Computed values

Calculations on MgMnO2 (P3m1) with HSE06 hybrid DFT yield a largest on-site spin moment of 4.524 Bohr magnetons.
With DFT-LDA, we obtain for Li2Co3F8 (R-3m) a largest on-site spin moment of 2.599 Bohr magnetons.
With r2SCAN+rVV10, we obtain for MnNbBr6 (#162) a largest on-site spin moment of 4.361 Bohr magnetons.
Calculations on TiVI6 (#162) with HSEsol yield a largest on-site spin moment of 2.436 Bohr magnetons.
With DFT-LDA, we obtain for MnVAs2Br2 (#6) a largest on-site spin moment of 1.463 Bohr magnetons.
With r2SCAN meta-GGA, we obtain for CrN (#139) (pressurized to 10 GPa) a largest on-site spin moment of 2.501 Bohr magnetons. In experiments on CrN (orthorhombic antiferromagnetic, Pnma) at ambient pressure, the ordered moment is 2.36 μB (for Cr, neutron diffraction).
Calculations on Rb3CrBr6 (#139) (pressurized to 2 GPa) with DFT (PBEsol) yield a largest on-site spin moment of 2.697 Bohr magnetons.
With PBEsol0, we obtain for Cu2CoSnS4 (#42) (under uniaxial strain of +3% in the [001] direction) a largest on-site spin moment of 2.408 Bohr magnetons.